Calculations on AlBCTe (space group P3m1) with DFT (LDA) yield an average volume per atom of 14.4 Å3/atom.

Calculations on LaIrGe3 (space group I4mm, tetragonal) with DFT-PBE yield an average volume per atom of 20.4 Å3/atom.

Calculations on B1 AlN (pressure: 3 GPa) with SevenNet-l3i5 (machine-learned potential) yield an average volume per atom of 8.3 Å3/atom. In experiments on AlN (P63mc) at ambient pressure, the volume is 10.43 Å³/atom (diffraction).

With DFT-r2SCAN, we obtain for TiNbN2 (space group P4/mmm, tetragonal) an average volume per atom of 10.2 Å3/atom.

With SevenNet-l3i5 (machine-learned potential), we obtain for CeAu4Si2 (space group Cmmm, orthorhombic) ((100) plane strained biaxially by -1.5%) an average volume per atom of 18.8 Å3/atom.

With DFT-PBEsol, we obtain for NaAu2 (space group Fd-3m, cubic) ((001) plane strained biaxially by -1.5%) an average volume per atom of 19.9 Å3/atom. In experiments on unstrained NaAu2 (Fd-3m), the volume is 20.16 Å³/atom (diffraction).

With DFT-PBE, we obtain for Dy2Cr3Fe14P3 (space group R-3m) an average volume per atom of 13.9 Å3/atom.

With DFT-PBEsol, we obtain for ordered Sn0.5Si0.5O2 (space group P21, monoclinic) ((001) plane strained biaxially by +1%) an average volume per atom of 18.2 Å3/atom.

Calculations on KLaTa2O6 (space group P4/mmm) with DFT-PBE yield an average volume per atom of 13.3 Å3/atom.

With MACE-MPA-0 (machine-learned potential), we obtain for NbW3O8 (space group Cm, monoclinic) an average volume per atom of 14.8 Å3/atom.

Calculations on ordered Zn0.25Cd0.75Te (space group P-43m, cubic) with DFT-PBEsol yield an average volume per atom of 32.5 Å3/atom.

With PET-OMat-S (machine-learned potential), we obtain for Ba2CaMoO6 (space group Fm-3m) (+1.5% biaxial strain in the (001) plane) an average volume per atom of 15.6 Å3/atom. Experimentally, unstrained Ba2CaMoO6 (Fm-3m) has a volume of 14.71 Å³/atom (diffraction).

Calculations on Heusler Ni2MnSn (space group Fm-3m, cubic) ((111) plane strained biaxially by +0.8%) with DFT (LDA) yield an average volume per atom of 12.9 Å3/atom. Measurements on unstrained Ni2MnSn (Fm-3m) find a volume of 13.85 Å³/atom (diffraction).

Calculations on ordered Mg0.5Zn0.5O (space group R3m, rhombohedral) (uniaxial strain ε = +1.2% along [11-20]) with rigid-ion Morse (force field) yield an average volume per atom of 11.9 Å3/atom.

With PET-MAD-S 1.6 (machine-learned potential), we obtain for Ta5NbN3 (space group Cm, monoclinic) ((001) plane strained biaxially by -1%) an average volume per atom of 13.3 Å3/atom.

With DFT-PBEsol, we obtain for SnGeSi2O8 (space group Imm2, orthorhombic) ((001) plane strained biaxially by +2%) an average volume per atom of 9.6 Å3/atom.

Calculations on CoAgGa (space group P3m1, trigonal) (non-spin-polarized) with rSCAN yield an average volume per atom of 14.2 Å3/atom.

With PBE+D3(BJ), we obtain for AlPSe4 (space group I222, orthorhombic) an average volume per atom of 26.7 Å3/atom.

Calculations on AlBNP (space group Pmm2, orthorhombic) with r2SCAN+rVV10 yield an average volume per atom of 16.4 Å3/atom.

With rev-vdW-DF2, we obtain for PtSbF (space group P3m1, trigonal) (pressure: 2 GPa) an average volume per atom of 17.9 Å3/atom.

Calculations on SrPbZr2O6 (space group I-42m, tetragonal) with DFT-r2SCAN yield an average volume per atom of 14.0 Å3/atom.

With MACE-MPA-0 (machine-learned potential), we obtain for rutile MnO2 an average volume per atom of 9.8 Å3/atom. Measurements on it find a volume of 9.30 Å³/atom (diffraction).

With PBE+U, we obtain for CrB2O4F (space group P32) an average volume per atom of 9.1 Å3/atom.

With DFT-PBE, we obtain for anatase TiO2 (uniaxial strain ε = -0.5% along [110]) an average volume per atom of 11.7 Å3/atom. In the lab, unstrained TiO2 (I41/amd) shows a volume of 12.01 Å³/atom (diffraction).